{"formula": "ZrSnTe4", "sg": "Imma, No. 74", "case": "neutral Sn vacancy (VSn), 24 atoms/cell", "xc": "r2SCAN+SOC", "density of electronic states g(E) within roughly 0.4 eV on either side of the Fermi level [states/eV per atom]": 0.531}
{"formula": "CaAgCuSi2 (1 0 0)", "sg": "I-4m2, No. 119", "case": "thickness t = 6.2 Å", "xc": "HSE06 hybrid DFT", "density of electronic states g(E) within roughly 0.2 eV on either side of the Fermi level [states/eV per atom]": 0.244}
{"formula": "Ni6SnSe2", "sg": "Cm, No. 8", "case": "substitutional In on the Sn site (InSn), on 1 of 4 sublattice sites", "xc": "DFT (PBEsol)", "substitution energy E_sub [eV]": 0.38}
{"formula": "CdHg3STe3", "sg": "Amm2", "case": "Ag substituting for Cd, 1 in 4", "xc": "HSE06 hybrid DFT", "calculated largest energy gap near the Fermi level [eV]": 0.219, "calculated electronic gap between occupied and empty levels [eV]": 0.000}
{"formula": "SrNi2Ga9", "sg": "P6/mmm, No. 191", "case": "substitutional Pb on the Ga site (PbGa) (2-fold site), on 1 of 18 sublattice sites", "xc": "r2SCAN meta-GGA", "remark": "doubtful: the cell's symmetry or starting geometry may have kept it from a lower structure", "avg. dopant–NN distance (2 neighbors) [angstrom]": 2.476}
{"formula": "Cu6BiO8", "sg": "Fm-3m, No. 225", "case": "neutral Cu interstitial (Cu_i), 30 atoms/cell", "xc": "DFT (PBEsol)", "density of electronic states g(E) within roughly 0.4 eV on either side of the Fermi level [states/eV per atom]": 0.587}
{"formula": "CaRh2Al2", "sg": "P4/nmm, No. 129", "case": "neutral Al vacancy (VAl) (5-fold site), 30 atoms/cell", "xc": "MGGAC", "density of electronic states g(E) within roughly 0.4 eV on either side of the Fermi level [states/eV per atom]": 0.385}
{"formula": "YRh2Bi2", "sg": "Pmmn", "case": "neutral Bi vacancy (10-fold site), 30-atom cell", "xc": "HSE06 hybrid DFT", "density of electronic states g(E) within roughly 0.4 eV on either side of the Fermi level [states/eV per atom]": 0.438}
{"formula": "UCoGe", "sg": "Pnma", "case": "(010) surface, 4.3 Å film", "xc": "PBEsol+SOC", "magnetic moment per atom [μ_B/atom]": 0.20}
{"formula": "AgSn2", "sg": "I4/mmm, No. 139", "case": "neutral C interstitial defect (C_i), 27-atom supercell, Ag-rich conditions", "xc": "DFT (PBEsol)", "defect formation energy [eV]": 3.31}
{"formula": "ordered Sn0.4Ge0.3Si0.3", "sg": "Imm2, No. 44", "case": "substitutional As on the Sn site (AsSn) (site 2 of 4), 12.5% As doping", "xc": "DFT (PBEsol)", "remark": "doubtful: the average over energy may be far from the value at the Fermi level itself, and can even change the other way", "density of electronic states g(E) within roughly 0.4 eV on either side of the Fermi level [states/eV per atom]": 0.238}
{"formula": "TiIrP", "sg": "Pnma, No. 62", "xc": "PBEsol+DMFT", "largest paramagnetic-state d-shell local moment at long times [Bohr magnetons]": 0.075, "highest instantaneous on-site magnetic moment of the d electrons [Bohr magnetons]": 1.605}
{"formula": "ordered In0.5Ga0.5S0.5Se0.5", "sg": "Pmn2_1, No. 31", "xc": "PET-MAD-S 1.6+D3(BJ) (machine-learned potential)", "min. optical phonon freq. at Γ (imag. as negative) [1/cm]": 47.70}
{"formula": "LaPtAlSi2", "sg": "I4mm, No. 107", "case": "neutral La vacancy (VLa), 45 atoms/cell", "xc": "r2SCAN-L", "density of electronic states g(E) within roughly 0.4 eV on either side of the Fermi level [states/eV per atom]": 0.335}
{"formula": "Y5ScSb6", "sg": "C2/m, No. 12", "xc": "r2SCAN meta-GGA", "a-axis lattice constant [angstrom]": 7.541, "cell parameter along the b axis [angstrom]": 13.06, "c-axis lattice parameter [angstrom]": 7.542}
{"formula": "Zr2O", "sg": "P42/mnm", "case": "(001) surface, 6.5 Å film", "xc": "vdW-DF3-opt2", "density of electronic states g(E) within roughly 0.2 eV on either side of the Fermi level [states/eV per atom]": 0.879}
{"formula": "USi3", "sg": "Pm-3m", "xc": "mBEEF", "density of electronic states g(E) within roughly 0.4 eV on either side of the Fermi level [states/eV per atom]": 0.735}
{"formula": "Ga12Al6ON14As3", "sg": "P31m, No. 157", "xc": "r2SCAN+D4", "density of electronic states g(E) within roughly 0.4 eV on either side of the Fermi level [states/eV per atom]": 0.136}
{"formula": "ZrTaSe4", "sg": "P-3m1", "case": "S substituting for Se (next to 3 Ta), 1 in 16", "xc": "PET-OMat-S (machine-learned potential)", "remark": "doubtful: it includes the strain energy of another functional's geometry", "substitution energy E_sub [eV]": -0.27}
{"formula": "TiTaIr2", "sg": "P4/mmm", "case": "(110) surface, 6.1 Å film", "xc": "HSE06 hybrid DFT", "work function [eV]": 4.55}
{"formula": "ordered AgTaSe2.5S0.5", "sg": "Cm, No. 8", "xc": "r2SCAN meta-GGA", "density of electronic states g(E) within roughly 0.4 eV on either side of the Fermi level [states/eV per atom]": 0.064, "energy of mixing ΔE_mix (reference states: AgTaS3 and AgTaSe3, both in space group Cmcm) [meV atom⁻¹]": 6.199}
{"formula": "MgNbOsGa", "sg": "F-43m", "xc": "DFT (PBEsol)", "compression modulus [GPa]": 182}
{"formula": "Ba3Hf2VO9", "sg": "P-3m1, No. 164", "case": "neutral Cu interstitial defect (Cu_i), 30 atoms/cell", "xc": "r2SCAN meta-GGA", "degree of spin polarisation around EF [%]": 89.55, "total spin magnetic moment of the cell [Bohr magnetons]": 3, "largest local spin magnetic moment μ_spin [Bohr magnetons]": 1.514}
{"formula": "Cs3ClBr2 (10-10)", "sg": "P-3m1, No. 164", "case": "thickness t = 17.4 Å", "xc": "r2SCAN meta-GGA", "calculated bandgap energy [eV]": 4.38}
{"formula": "LiIrBi2O6", "sg": "R3, No. 146", "case": "substitutional Pb on the Bi site (PbBi) (site 1 of 2), on 1 of 8 sublattice sites", "xc": "r2SCAN meta-GGA", "a-axis lattice constant [angstrom]": 5.604, "c-axis lattice parameter [angstrom]": 13.91, "avg. dopant–NN distance (6 neighbors) [angstrom]": 2.379, "relative change in volume per atom [%]": -0.079}
{"formula": "NaLiTe", "sg": "P-62m, No. 189", "case": "substitutional Bi on the Te site (BiTe) (next to 6 Li and 3 Na), 5.56% Bi doping", "xc": "DFT-LDA", "total spin magnetic moment of the cell [Bohr magnetons]": 1, "largest local spin magnetic moment μ_spin [Bohr magnetons]": 0.413}
{"formula": "Ba2UMnO6", "sg": "Fm-3m", "xc": "DFT (PBEsol)", "magnetic moment per atom [μ_B/atom]": 0.50}
{"formula": "TiSn4S2Se8", "sg": "P3m1, No. 156", "xc": "HSE06+D3(BJ)", "calculated largest energy gap near the Fermi level [eV]": 0.776, "calculated electronic gap between occupied and empty levels [eV]": 0.776}
{"formula": "Sb6S2Se2Te5", "sg": "C2/m, No. 12", "xc": "rVV10", "enthalpy of formation [eV/atom]": -0.19}
{"formula": "Li4SSe", "sg": "P4/mmm", "case": "(101) surface, 10.0 Å film", "xc": "vdW-DF2", "ionisation energy [eV]": 4.88}
{"formula": "ordered Ga0.8Al0.2N", "sg": "Imm2, No. 44", "case": "substitutional B on the Ga site (BGa) (site 2 of 2), 12.5% B doping", "xc": "DFT (PBEsol)", "calculated largest energy gap near the Fermi level [eV]": 2.366, "calculated electronic gap between occupied and empty levels [eV]": 2.366, "measured": "Ga0.8Al0.2N (alloy, wurtzite, P63mc): band gap 3.88 eV (film, 295 K, optical transmission)"}
{"formula": "SrGaSb", "sg": "Pnma, No. 62", "xc": "AM05", "calculated bandgap energy [eV]": 0.00}